Simulation summary

monoclinic SnGe₃Se₃Te (space group Pm, no. 6), +1.5% strain along the [010] axis, no transverse cell relaxation | DFT (LDA) | harmonic mean of the directional hole effective masses 0.324 m0
orthorhombic CdInAlO₄ (space group Imma, no. 74), (001) plane strained biaxially by +4.5%, remaining dimensions unchanged | DFT (PBE) | harmonic mean of the directional hole effective masses 1.789 m0 | ⟨σ∥⟩ (tension positive) 10.86 GPa
monoclinic ordered GeS₀.₂₅Se₀.₇₅ (space group Cm, no. 8) | rev-vdW-DF2 (remark: doubtful: the k-points may have missed a band edge, or a crossing of bands) | harmonic mean of the directional hole effective masses 2.700 m0
trigonal YGe₂SbTe₅ (space group P3m1, no. 156) | DFT (PBE) | harmonic mean of the directional hole effective masses 0.169 m0
tetragonal Hf₂SnSiO₈ (space group I4̄m2, no. 119), +3% isotropic strain within the (001) plane | DFT (PBEsol) | harmonic mean of the directional hole effective masses 3.070 m0
monoclinic In₂Al₄NP₅ (space group Cm, no. 8) | DFT (r2SCAN) | harmonic mean of the directional hole effective masses 0.278 m0
Pb2ZrTiO6 (space group P4/mmm) | PBE+U (remark: doubtful) | harmonic mean of the directional hole effective masses 1.661 m0
tetragonal ZrGeO₄ (zirconium germanate) (space group P4̄m2, no. 115) | DFT (PBEsol) (remark: doubtful) | harmonic mean of the directional hole effective masses 1.560 m0
3R-tungsten disulphide, +2% strain along the [0001] axis, no transverse cell relaxation | PBE+D3(BJ) | harmonic mean of the directional hole effective masses 0.680 m0 | strain energy 0.979 meV/atom | longitudinal stress in uniaxial tension (+) or compression (−) 1.014 GPa; vs experimental value: WS2 (single layer, P63/mmc): hole mass = 0.39 m_e (monolayer, film, 300 K, parabolic fit of ARPES bands)
rhombohedral SrAl₂HfO₆ (space group R32, no. 155), under 8 GPa | DFT (PBEsol) (remark: doubtful) | harmonic mean of the directional hole effective masses 1.026 m0
trigonal Ti₂Si₃C₅ (space group P3m1, no. 156), uniaxial [11̄00] strain of +0.8% | DFT (PBEsol) (remark: doubtful) | harmonic mean of the directional hole effective masses 0.707 m0
orthorhombic SrZrO₃ (SZO) (space group Pnma, no. 62) | DFT (PBEsol) (remark: doubtful) | harmonic mean of the directional hole effective masses 3.267 m0
monoclinic Ga₃AlP₃As (space group Cm, no. 8), uniaxial [010] strain of -1.5% | r2SCAN+rVV10 | harmonic mean of the directional hole effective masses 0.226 m0
monoclinic Hg₂ZnTe₃ (space group C2, no. 5) | r2SCAN+D3(BJ) (remark: doubtful) | harmonic mean of the directional hole effective masses 0.529 m0
trigonal ordered Sn₀.₅Si₀.₅O₂ (space group P3̄m1, no. 164) | DFT (PBEsol) (remark: doubtful) | harmonic mean of the directional hole effective masses 2.349 m0
SnF4 (space group I4/mmm), at 2 GPa | optB88-vdW (remark: doubtful) | harmonic mean of the directional hole effective masses 3.106 m0
rocksalt barium selenide, uniaxial [111] strain of +3.6% | DFT (PBEsol) | harmonic mean of the directional hole effective masses 0.465 m0 | strain energy 6.053 meV/atom | longitudinal stress in uniaxial tension (+) or compression (−) 1.597 GPa
monoclinic AuGaO₃ (space group C2/c, no. 15) | DFT (PBE) | harmonic mean of the directional hole effective masses 1.187 m0
tetragonal BaCaSn₂O₆ (space group P4/mmm, no. 123) | vdW-DF-cx (remark: doubtful) | harmonic mean of the directional hole effective masses 1.066 m0
rhombohedral Al4C3 (space group R-3m), +1.6% biaxial strain in the (0001) plane, other dimensions held | PW91 | harmonic mean of the directional hole effective masses 0.694 m0 | strain energy 7.723 meV/atom | ⟨σ∥⟩ (tension positive) 6.434 GPa
monoclinic HfZr₂SiO₈ (space group Pm, no. 6) | DFT (PBEsol) | harmonic mean of the directional hole effective masses 2.034 m0
HfSi2N4 (space group R3m), -3% biaxial strain in the (11-20) plane | DFT (PBE) | harmonic mean of the directional hole effective masses 1.030 m0
monoclinic InLi₇O₄ (space group C2/m, no. 12) | DFT (PBE) (remark: doubtful) | harmonic mean of the directional hole effective masses 4.050 m0
CdZnTe2 (space group P3m1), +1.6% uniaxial strain along [1-100], other dimensions held | DFT (PBEsol) | harmonic mean of the directional hole effective masses 0.175 m0 | strain energy 1.404 meV/atom | longitudinal stress in uniaxial tension (+) or compression (−) 1.052 GPa
hexagonal ZrSi₂C₃ (space group P6₃mc, no. 186) | DFT (PBEsol) | harmonic mean of the directional hole effective masses 0.285 m0
anti-CdCl2-type caesium oxide (space group R3̄m, no. 166), -3.6% isotropic strain within the (0001) plane | PBE+D3(BJ) (remark: doubtful) | harmonic mean of the directional hole effective masses 2.140 m0
Sn2WSiO8 (space group R3m) | DFT (PBEsol) | harmonic mean of the directional hole effective masses 3.193 m0
monoclinic ordered Ge₀.₅Si₀.₅O₂ (space group P2₁, no. 4) | PBE+D3(BJ) | harmonic mean of the directional hole effective masses 2.304 m0
moschelite (mercury(I) iodide) (space group I4/mmm, no. 139), under 1 GPa | vdW-DF-cx | harmonic mean of the directional hole effective masses 0.449 m0
CaSrZr2O6 (space group Amm2) | DFT (PBE) (remark: doubtful) | harmonic mean of the directional hole effective masses 1.721 m0
trigonal GaAlPAs (space group P3m1, no. 156), -1% isotropic strain within the (0001) plane | DFT (LDA) | harmonic mean of the directional hole effective masses 0.211 m0 | strain energy 2.600 meV/atom | ⟨σ∥⟩ (tension positive) -1.950 GPa
trigonal AgAlS₂ (silver aluminium sulfide) (space group P3m1, no. 156), uniaxial [11̄00] strain of -1% | AM05 | harmonic mean of the directional hole effective masses 0.733 m0 | strain energy 0.637 meV/atom | longitudinal stress in uniaxial tension (+) or compression (−) -1.095 GPa